Calculated properties

Q: What does hybrid DFT (HSE06) give for monoclinic Sc4SbTe4 (C2/m) (uniaxially strained by -2% along [001])?
A: The volume per atom is 27.4 A^3/atom.

Task: estimate the hybrid DFT (HSE06) result for In2GaAlSb3As (P1).
Answer: formation energy -0.28 eV atom⁻¹

In the lab, SrCrO4 (P21/c) shows a volume of 14.26 Å³/atom (diffraction).
Q: What does DFT-PBEsol give for tetragonal SrCrO4 (I4_1/amd)?
A: The volume per atom is 15.3 A^3/atom.

Task: estimate the r2SCAN+D3(BJ) result for orthorhombic GaAl3N3P (Amm2) (under an applied pressure of 3 GPa).
Answer: volume per atom 12.5 A^3/atom

Task: estimate the DFT (r2SCAN) result for orthorhombic TaPd3 (Pmmn) (lattice fixed to that of TaNi3) (remark: without LO-TO splitting).
Answer: highest phonon wavenumber at q = 0 (without LO–TO splitting) 357 cm-1

Measurements on unstrained InTaO4 (P2/c) find a volume of 11.98 Å³/atom (diffraction).
Task: estimate the DFT-PBEsol result for orthorhombic InTaO4 (Cmmm) ((001) plane strained biaxially by +4.5%).
Answer: volume per atom 13.2 A^3/atom

Q: What does hybrid DFT (HSE06) give for triclinic CuGeF6 (P-1) ((001) plane strained biaxially by -1%) (remark: without LO-TO splitting)?
A: The highest phonon wavenumber at q = 0 (without LO–TO splitting) is 673 cm-1.

Q: What does PET-OMat-S (machine-learned potential) give for rhombohedral HgHfN2 (R-3m)?
A: The Voigt–Reuss–Hill shear modulus is 41.12 GPa, the Hill Young's modulus E_H is 113.0 GPa, the elastic stiffness constant C11 is 243.7 GPa, the elastic stiffness constant C12 is 72.27 GPa, the elastic stiffness constant C13 is 80.03 GPa and the elastic stiffness constant C33 is 437.4 GPa.

Task: estimate the DFT-PBEsol result for Ag3PS4 (Pmn21) (+0.5% biaxial strain in the (001) plane).
Answer: min. optical phonon freq. at Γ (imag. as negative) 27.81 cm-1

Task: estimate the DFT (r2SCAN) result for gamma''-NbNi3 (I4/mmm) (uniaxially strained by +0.5% along [110]).
Answer: computed energy band gap 0.00 eV

Q: What does PET-MAD-S 1.6 (machine-learned potential) give for Rh3Cd (P63/mmc)?
A: The volume per atom is 15.0 A^3/atom.

Task: estimate the HISS result for monoclinic Ag2SiS3 (Cc) (remark: without LO-TO splitting).
Answer: highest phonon wavenumber at q = 0 (without LO–TO splitting) 602 cm-1